Crystal	Symmetry	Case	Method	Atomic volume [Å3/atom]	experiment
InGaAlSb3	Imm2	-	PET-OMat-S (machine-learned potential)	32.2	-
GdRhAl	Pnma	-	PBE+U	19.7	-
AlNaS2	#141	-	DFT (LDA)	17.3	-
β-MoGe2	-	(001)-plane biaxial strain: +1%	DFT-PBEsol	15.1	unstrained MoGe2 (Pnma): volume = 15.65 Å³/atom (diffraction)
SnMn3	#194	(0001)-plane biaxial strain: +1%	DFT-PBEsol	13.4	-
ZrHfPb2O6	#160	at a pressure of 6 GPa	PET-OMAD-S (machine-learned potential)	13.7	-
HgLiP	#216	(111)-plane biaxial strain: +3%	r²SCAN+D3(BJ)	19.4	-
Al2Nb3ZrC2	#156	at a pressure of 1.5 GPa	DFT (r2SCAN)	15.0	-
Al2ZnGeO6	#87	-	MACE-MPA-0 (machine-learned potential)	11.5	-
Mn2FeCo	P4mm	+0.75% biaxial strain in the (110) plane	MEAM (force field)	11.9	-
CsO	#71	at a pressure of 2 GPa	DFT-PBE	25.5	CsO (Immm) at ambient pressure: volume = 26.11 Å³/atom (diffraction)
Ge3C	P-4m2	-	DFT-PBE	17.6	-
Ir5La	#191	-	DFT-PBEsol	17.5	volume = 17.63 Å³/atom (diffraction)
HfSnCl6	P312	at 3 GPa	PBE+D3(BJ)	25.4	-
Ge2Bi2S2Te3	#8	-	DFT-PBE	32.2	-
HgCdAsBr	#160	uniaxially strained by -1.2% along [0001]	PET-OMat-S+D3(BJ) (machine-learned potential)	31.2	-